monoclinic Ca5Ag in C2/m, neutral Ca-site vacancy (12-fold site), supercell of 36 atoms by HSE06 -> DOS within ~0.4 eV of E_F 0.833 states/eV per atom
L10 NiFe by PBEsol -> DOS within ~0.4 eV of E_F 0.821 states/eV per atom, spin polarization near the Fermi level -26.44 %, maximum local spin moment 2.561 μ_B; vs measured: NiFe (alloy, Fm-3m): ordered moment 2.6 μB (for Fe, neutron diffuse scattering)